First-principles data

[SevenNet-0 (machine-learned potential)] trigonal Cd2Pb2SSe3 (space group #156): atomic volume = 33 Å³/atom
[LAK] tetragonal AgAuMg2 (space group #123): atomic volume = 19 Å³/atom
[DFT (r2SCAN)] monoclinic AlAsIn3Sb3 (space group #8): atomic volume = 32 Å³/atom
[MS-B86bl] ZrNi2P2 (space group I4/mmm), -1% biaxial strain in the (100) plane: atomic volume = 13 Å³/atom
[PET-OMat-S (machine-learned potential)] orthorhombic MgPb2SSe2 (space group #44), uniaxial strain ∥ [100]: +0.75%: atomic volume = 26 Å³/atom
[WC] ClNa, ε_biax = +0.8% in the (110) plane: atomic volume = 22 Å³/atom [expt.: unstrained ClNa (Fm-3m): volume = 22.42 Å³/atom (295 K, diffraction)]
[TPSS] monoclinic Al4N3P (space group #6), ε_biax = -1.5% in the (001) plane: atomic volume = 12 Å³/atom
[PET-OMAD-S+D3(BJ) (machine-learned potential)] monoclinic Br5Ca2CdI (space group #8), uniaxial strain ∥ [010]: -1.2%: atomic volume = 30 Å³/atom
[SevenNet-l3i5+D3(BJ) (machine-learned potential)] monoclinic As2BiCd2SbSn2 (space group #5), uniaxial strain ∥ [100]: +2.4%: atomic volume = 32 Å³/atom
[hybrid DFT (HSE06)] tetragonal BHg2LiSe4 (space group #82): atomic volume = 23 Å³/atom
[DFT (r2SCAN)] hexagonal AuBNb (space group #189): atomic volume = 14 Å³/atom
[DFT (PBEsol)] monoclinic Br6InK2Tl3 (space group #5): atomic volume = 35 Å³/atom
[DFT (r2SCAN)] MgLaSn (space group P63/mmc): atomic volume = 28 Å³/atom
[hybrid DFT (HSE06)] trigonal Cd5HgTe6 (space group #157): atomic volume = 35 Å³/atom
[DFT-LDA] cubic AgCu4Y (space group #216): atomic volume = 14 Å³/atom
[GFN1-xTB (tight binding)] trigonal Mo3NbS2Se6 (space group #156) (remark: doubtful: it relaxed to a cell whose proportions differ from the given one's by over 8%): atomic volume = 19 Å³/atom